Calculated properties

- orthorhombic TiHf2GeO8 (space group Cmmm): PBEsol calculated smallest direct gap 1.640 eV
- monoclinic Ga2Li2SeTe3 (space group C2): revPBE0+SOC calculated smallest direct gap 3.052 eV
- cubic PdRb2H6 (space group Fm-3m), -0.8% axial strain in the [110] direction: PBEsol calculated smallest direct gap 3.399 eV
- SrZrSO6 (space group P312), +1.2% shear strain between [11-20] and [0001]: DD-r2SCANH calculated smallest direct gap 5.447 eV
- Mg4Zn2S3Se3 (space group P3m1): CAM-B3LYP calculated smallest direct gap 5.955 eV
- monoclinic TiPb2F8 (space group C2/m): TASK calculated smallest direct gap 3.964 eV
- orthorhombic SnCuYS3 (space group Ama2): HSE06 calculated smallest direct gap 2.336 eV
- orthorhombic TlLiI2 (space group Cmcm): HSE06 calculated smallest direct gap 3.839 eV, hole mass (harmonic mean over directions) 0.522 m_e
- orthorhombic Al2SrSe4 (space group Cccm): r2SCAN+D3(BJ)-ATM calculated smallest direct gap 3.773 eV
- CdZnSeTe (space group Pmm2): revPBE0 calculated smallest direct gap 2.175 eV
- Ga2BAs3 (space group I-4m2), +1.5% biaxial strain in the (001) plane: MS-PBEl calculated smallest direct gap 0.727 eV
- InBNP (space group R3m), at 5 GPa: HSEsol calculated smallest direct gap 0.986 eV
- coesite (SiO2), +2.4% isotropic strain within the (100) plane: vdW-DF-cx calculated smallest direct gap 5.611 eV [measured: unstrained SiO2 (P42/mnm): optical gap = 8.75 eV (single crystal, 290 K, optical absorption threshold)]
- trigonal CuLaMgP2 (space group P3m1), -1.6% isotropic strain within the (11-20) plane: r2SCANh+SOC calculated smallest direct gap 1.895 eV, energy relative to the unstrained cell 5.635 meV/atom, mean in-plane stress, positive in tension -2.803 GPa
- In5PAs3Sb (space group Imm2): r2SCAN0 calculated smallest direct gap 1.023 eV
- monoclinic Zn2Ge2P3As (space group C2): N12-SX calculated smallest direct gap 2.175 eV
- calcite-type ZnCO3, -2% isotropic strain within the (11-20) plane: HSE06 calculated smallest direct gap 6.844 eV
- rhombohedral ZnCdS2 (space group R3m), -2.4% axial strain in the [0001] direction: MVS calculated smallest direct gap 2.484 eV
- CsNa2SbO4 (space group I-42m): r²SCAN calculated smallest direct gap 3.175 eV
- trigonal B3PAsSb (space group P3m1), -2.25% isotropic strain within the (0001) plane: PBEsol calculated smallest direct gap 1.758 eV
- rhombohedral Ge4SSeTe2 (space group R3m): r²SCAN calculated smallest direct gap 0.814 eV
- monoclinic In2GaBP4 (space group Pm): SCAN0 calculated smallest direct gap 1.942 eV
- rhombohedral Be4HgSTe4 (space group R3m): HSEsol calculated smallest direct gap 1.167 eV, hole mass (harmonic mean over directions) 0.350 m_e
- orthorhombic Al5PAsSb3 (space group Imm2): DSH calculated smallest direct gap 1.749 eV